Computed values

According to LDA, rhombohedral Bi1 In2 Se1 in R-3m (in the unit cell of In2BiTe) has a Debye temperature from elastic constants of 154.2 K.

According to SCAN, orthorhombic Au2 Ni1 in Cmmm (ordered, space group Cmmm) has a formation energy of 0.09 eV per atom.

According to r2SCAN, In5P3Sb2 in Imm2 (+3% biaxial strain in the (001) plane) has an atomic volume of 29.9 Å³ per atom.

At the LDA (VWN) level, tetragonal Be1 N2 O1 Zn3 in P4/mmm shows an electronic DOS in a window of about ±0.2 eV centered on the Fermi energy of 0.069 states/eV per atom.

At the r2SCAN+D3(BJ) level, fcc argon shows an isotropic shear modulus μ (Hill approximation) of 1.90 GPa, an E_Hill of 4.75 GPa, a single-crystal elastic constant C11 of 4.65 GPa, a single-crystal elastic constant C12 of 2.40 GPa and a single-crystal elastic constant C44 of 2.70 GPa. Experiment gives Ar (Fm-3m) a shear modulus of 1 GPa (solid, 76.8 K, Hill average of single-crystal elastic constants), a Young's modulus of 3.5 GPa (solid, 0 K), a C11 of 2.77 GPa (solid, single crystal, 80 K), a C12 of 1.83 GPa (solid, single crystal, extrapolated to 0 K) and a C44 of 0.98 GPa (solid, single crystal, 80 K).

At the PBEsol level, trigonal Ge1 Mo1 Si1 in P3212 (-1.5% (11-20) biaxial strain) shows an E(ε) − E(0) of 9.682 meV atom⁻¹ and an average in-plane normal stress (+ tensile, − compressive) of -7.466 GPa.

At the SevenNet-l3i5 (machine-learned potential) level, rhombohedral Nb6 Ti7 in R-3m shows a softest optical mode frequency at q = 0 (negative if unstable) of 46.94 cm-1.

At the PBEsol level, monoclinic ordered Li0.5Na0.5BiS2 in P2/m (remark: without LO-TO splitting) shows a highest optical phonon frequency at Γ of 263 cm-1.

According to PBEsol, tetragonal Br2 Cl2 Cr1 Rb2 in I4/mmm (AFM, alternating (110) planes) has an electronic DOS in a window of about ±0.4 eV centered on the Fermi energy of 0.364 states/eV per atom, a largest local spin magnetic moment μ_spin of 3.479 μ_B and an energy difference ΔE relative to the ferromagnetically initialised solution of 269.3 meV per Cr atom.

At the MACE-MPA-0 (machine-learned potential) level, rhombohedral S5 Sn1 Zn4 in R-3m shows a softest optical mode frequency at q = 0 (negative if unstable) of -60.86 cm-1.

At the r2SCAN+D3(BJ) level, orthorhombic Pt1 Ta1 Te5 in Cmcm (-1.5% (010) biaxial strain) shows an electronic DOS in a window of about ±0.4 eV centered on the Fermi energy of 0.252 states/eV per atom, an E(ε) − E(0) of 6.257 meV atom⁻¹ and an average in-plane normal stress (+ tensile, − compressive) of -2.450 GPa.

At the HSE06 level, Ca3V2O8 in C2/m (-2.25% uniaxial strain along [010]) shows a theoretical band gap of 5.02 eV. Measurements on unstrained Ca3V2O8 (R3c) find a band gap of 3.55 eV (powder, UV-vis diffuse reflectance).

At the TASK level, Co3Ni3GeSi5 in Pmm2 shows a theoretical band gap of 0.00 eV.

At the DD-PBE0 level, orthorhombic Ag2 F5 O1 P1 in Imm2 shows a theoretical band gap of 6.40 eV.

At the MACE-MPA-0 (machine-learned potential) level, monoclinic As1 La4 Sn1 Te2 in P2/m shows an atomic volume of 33.6 Å³ per atom.

According to MS0, tetragonal Mo1 Nb3 Ru2 in P4/mmm (-1.5% uniaxial deformation along [001]) has an atomic volume of 15.9 Å³ per atom.